C3H4CdIN3S (P21/c): calculated and measured properties

Volume: calculated: r2SCAN+rVV10 15.15 Å³/atom | expt.: 15.80 Å³/atom (296 K, diffraction)